Simulation summary

| Compound | Space group | System | measured | Method | Result |
|---|---|---|---|---|---|
| Ti3ZnAl | #15 | point defect In_Al, 1 in 6 | - | r2SCAN | lattice parameter along the a axis 3.938 angstrom; b-axis length 20.86 angstrom; lattice constant c 3.939 angstrom; average of the 12 shortest interatomic distances from the doping site 2.889 angstrom; volume change per atom 1.286 % |
| ω-tungsten diboride | - | - | a = 2.986, c = 13.887 Å (polycrystal, Guinier X-ray powder diffraction) | r2SCAN | lattice parameter along the a axis 3.010 angstrom; lattice constant c 13.97 angstrom |
| CsCl-type VRu | - | point defect Bi_Ru, 1 in 16 | - | r2SCAN | lattice parameter along the a axis 3.011 angstrom; average of the 8 shortest interatomic distances from the doping site 2.690 angstrom; volume change per atom 2.531 % |
| Zn2SeTe | #156 | - | - | HSE06 | lattice parameter along the a axis 4.186 angstrom; lattice constant c 6.872 angstrom |
| MgGa3 | Pm-3m | - | - | r2SCAN | lattice parameter along the a axis 4.144 angstrom |
| iron digermanide | #136 | - | - | PBEsol | lattice parameter along the a axis 5.792 angstrom; lattice constant c 2.912 angstrom |
| A15 Nb3Si | Pm-3n | Bi substituting for Si, 12.5% Bi | - | r2SCAN | lattice parameter along the a axis 5.135 angstrom; average of the 12 shortest interatomic distances from the doping site 2.973 angstrom; volume change per atom 2.177 % |
| Al8P5Sb3 | #38 | point defect Si_P (site 1 of 4), 1 in 20 | - | r2SCAN | lattice parameter along the a axis 4.037 angstrom; b-axis length 8.124 angstrom; lattice constant c 23.06 angstrom; average of the 4 shortest interatomic distances from the doping site 2.417 angstrom; volume change per atom 0.310 % |